DFT results

| Crystal | Space group | Case | measured | Theory | Result |
|---|---|---|---|---|---|
| WNbO5 | I4mm, tetragonal | at 6 GPa | - | DFT-r2SCAN | N(E) within ~0.2 eV of E_F 0.259 states/eV per atom |
| RuB2-type osmium diboride | - | at 12 GPa | - | DFT-PBEsol | N(E) within ~0.2 eV of E_F 0.201 states/eV per atom |
| palladium (Pd) | Fm-3m, cubic | at 2.5 GPa | Pd (Fm-3m) at ambient pressure: plasma energy 6.5 eV (crystalline, Drude fit) | DFT-r2SCAN | N(E) within ~0.2 eV of E_F 2.043 states/eV per atom; average electron speed at the Fermi level 2.967 10⁵ m/s; polarization-averaged intraband plasma energy 7.382 eV; ρ × λ (directional average) 4.424 10⁻¹⁶ Ω m² |
| VRuBa2O6 | P4/mmm, tetragonal | +2% uniaxial strain along [110], other dimensions held | - | DFT-PBE | N(E) within ~0.2 eV of E_F 0.338 states/eV per atom; maximum local spin moment 1.005 μB; E_strain 4.225 meV/atom; uniaxial tensile stress (negative in compression) 5.392 GPa |
| strontium disilicide (SrSi2) | P6/mmm, hexagonal | - | - | DFT-r2SCAN | N(E) within ~0.2 eV of E_F 0.574 states/eV per atom; average electron speed at the Fermi level 6.518 10⁵ m/s |
| Ti2SiPb | P-6m2, hexagonal | on the lattice of Ti2SiGe | - | rev-vdW-DF2 | N(E) within ~0.2 eV of E_F 0.579 states/eV per atom; average electron speed at the Fermi level 2.993 10⁵ m/s |
| TaTiSi2 | Pmm2, orthorhombic | - | - | RPBE | N(E) within ~0.2 eV of E_F 0.548 states/eV per atom; average electron speed at the Fermi level 4.985 10⁵ m/s |
| gamma-nickel | - | -2.25% uniaxial strain along [110] | unstrained Ni (Fm-3m): ordered moment 0.6 μB (for Ni, reduced to saturation at 0 K) | DFT-r2SCAN | N(E) within ~0.2 eV of E_F 1.267 states/eV per atom; average electron speed at the Fermi level 3.465 10⁵ m/s; spin polarization around the Fermi energy -77.30 %; maximum local spin moment 0.715 μB |